| Crystal | Space group | Case | Theory | Remark | Result | experiment |
|---|---|---|---|---|---|---|
| SnPtS3Te | P3m1 | nitrogen dopant on a sulfur site (site 2 of 3), 1 out of 12 | r2SCAN+rVV10 | - | DOS within ~0.4 eV of E_F 0.318 states/eV per atom | - |
| Co2PtPdSi2 | P4mm | neutral silicon vacancy (next to 4 Co, 1 Pd and 4 Pt), 24-atom host supercell | optPBE-vdW | - | DOS within ~0.4 eV of E_F 0.887 states/eV per atom; spin polarisation in the vicinity of the Fermi level -26.95 %; total spin moment m_s of the cell 4.968 Bohr magnetons; largest single-site spin moment (m_max) 1.235 Bohr magnetons | - |
| Sc4AsTe3 | I4/mmm | - | vdW-DF3-opt2 | - | DOS within ~0.4 eV of E_F 0.613 states/eV per atom | - |
| K2TiRuO6 | Fm-3m | - | SCAN+rVV10 | - | DOS within ~0.4 eV of E_F 0.423 states/eV per atom | - |
| ZrTi2N4 | Cmcm | - | DFT (r2SCAN) | - | DOS within ~0.4 eV of E_F 0.074 states/eV per atom | - |
| ordered Si0.5Ge0.125Sn0.375 | P3m1 | neutral germanium antisite on the silicon site (site 2 of 4), 32-atom host supercell | MVS | - | DOS within ~0.4 eV of E_F 0.037 states/eV per atom | - |
| epsilon-titanium(II) oxide | - | lithium dopant on a titanium site (3-fold site), 1 out of 18 | DFT (r2SCAN) | - | DOS within ~0.4 eV of E_F 0.233 states/eV per atom | - |
| Nb3CN2 | P21 | - | r2SCAN+D3(BJ) | - | DOS within ~0.4 eV of E_F 0.331 states/eV per atom | - |
| ZrPt6Sn | P4/mmm | antimony dopant on a tin site, 1 out of 4 | DFT (r2SCAN) | - | DOS within ~0.4 eV of E_F 0.301 states/eV per atom | - |
| Pd3AgCu2 | P-3m1 | - | vdW-DF3-opt2 | - | DOS within ~0.4 eV of E_F 0.556 states/eV per atom | - |
| La4PdZn | P4/mcc | - | vdW-DF2 | - | DOS within ~0.4 eV of E_F 1.347 states/eV per atom | - |
| La2YSb2 | P4/mbm | - | DFT (r2SCAN) | - | DOS within ~0.4 eV of E_F 0.835 states/eV per atom | - |
| MoPt2Ge3 | Pmc21 | - | HSE12 | - | DOS within ~0.4 eV of E_F 0.162 states/eV per atom | - |
| ScV4Al8 | I4/mmm | neutral V vacancy, 26-atom cell | hybrid DFT (HSE06) | - | DOS within ~0.4 eV of E_F 0.472 states/eV per atom | - |
| Rh2Sn | Pnma | - | DFT (r2SCAN) | - | DOS within ~0.4 eV of E_F 0.688 states/eV per atom | - |
| delta-FeAl3Si2 | Pbcn | arsenic dopant on a silicon site, 1 out of 8 | hybrid DFT (HSE06) | - | DOS within ~0.4 eV of E_F 0.179 states/eV per atom | - |
| Zr3AlC2 MAX phase | - | - | optB88-vdW | - | DOS within ~0.4 eV of E_F 0.310 states/eV per atom | - |
| hP12-WB2 | P63/mmc | Au substituting for W, 1 in 16 | N12 | - | DOS within ~0.4 eV of E_F 0.274 states/eV per atom | - |
| In7AsSb6 | Cm | - | DFT (r2SCAN) | - | DOS within ~0.4 eV of E_F 0.061 states/eV per atom | - |
| Rh2PtIn | P4/mmm | zinc dopant on an indium site, 1 out of 8 | AM05 | - | DOS within ~0.4 eV of E_F 0.972 states/eV per atom | - |
| Ba3Au8Sn3 | P-1 | - | hybrid DFT (HSE06) | - | DOS within ~0.4 eV of E_F 0.352 states/eV per atom | - |
| Nb4Mn6SiGe | P-3m1 | - | DFT (r2SCAN) | - | DOS within ~0.4 eV of E_F 0.822 states/eV per atom; spin polarisation in the vicinity of the Fermi level 10.63 %; shear modulus (VRH average) 109.0 GPa; Hill Young's modulus E_H 264.3 GPa; largest single-site spin moment (m_max) 1.923 Bohr magnetons; energy of mixing ΔE_mix (reference states: Nb2Mn3Ge and Nb2Mn3Si, both in space group P63/mmc) 0.220 meV per atom | - |
| Ca2PdZn7 | P-4m2 | neutral Pd-on-Zn antisite (site 1 of 5), 30-atom cell | DFT (PBEsol) | doubtful | DOS within ~0.4 eV of E_F 0.407 states/eV per atom | - |
| TaPt9Ga2 | P4/mmm | lead dopant on a gallium site, 1 out of 8 | DFT (r2SCAN) | - | DOS within ~0.4 eV of E_F 0.379 states/eV per atom | - |
| La6CO5 | C2/m | neutral oxygen vacancy (site 3 of 3), 36-atom host supercell | DFT (PBEsol) | - | DOS within ~0.4 eV of E_F 0.458 states/eV per atom | - |
| CoNi | P-6m2 | - | DFT (PBEsol) | - | DOS within ~0.4 eV of E_F 1.131 states/eV per atom; spin polarisation in the vicinity of the Fermi level -68.68 %; largest single-site spin moment (m_max) 1.633 Bohr magnetons; element-resolved orbital moment for the most magnetic element 0.063 Bohr magnetons | CoNi (alloy, Fm-3m): ordered moment 1.8 μB (for Co, neutron diffuse scattering) |
| BaMg2AgZn | I4mm | - | hybrid DFT (HSE06) | - | DOS within ~0.4 eV of E_F 0.575 states/eV per atom | - |
| NiCu3 | P4/mmm | - | WC | - | DOS within ~0.4 eV of E_F 0.766 states/eV per atom | - |
| SrCuGe | P4/nmm | gold dopant on a copper site, 1 out of 8 | DFT-LDA | - | DOS within ~0.4 eV of E_F 0.520 states/eV per atom | - |
| Nb2Ru7Al5 | P2/m | neutral Ru vacancy (site 1 of 4), 28-atom cell | mBEEF | doubtful: the average over energy may be far from the value at the Fermi level itself, and can even change the other way | DOS within ~0.4 eV of E_F 0.391 states/eV per atom | - |
| yttrium dicarbide (YC2) | C2/m | neutral carbon vacancy (next to 2 C), 24-atom host supercell | DFT (r2SCAN) | - | DOS within ~0.4 eV of E_F 0.140 states/eV per atom | - |
| Ca2Zn3Ga4Si | C222 | tin dopant on a gallium site (site 3 of 3), 1 out of 12 | r2SCAN+SOC | - | DOS within ~0.4 eV of E_F 0.246 states/eV per atom | - |